Computed values

formula  symmetry  system  method  remark  result  experiment
HgCdTe₂  P6₃mc  in the HgZnTe₂ lattice  DFT (PBE)  without LO-TO splitting  top zone-centre optical mode 168 cm^-1  -
CoPtAl2  Fm-3m  -  optB88-vdW  -  θD from elastic constants 380.7 K  -
cubic perovskite PbMoO₃  -  -  r2SCAN meta-GGA  doubtful: it includes the strain energy of another functional's geometry  E_f -1.75 eV/atom  -
6H-ZnS  P6₃mc  initialized in form 2 of P63mc  r2SCAN meta-GGA  -  volume 19.6 A^3/atom  ZnS (4-layer polytype, P63mc): volume 19.81 Å³/atom (diffraction)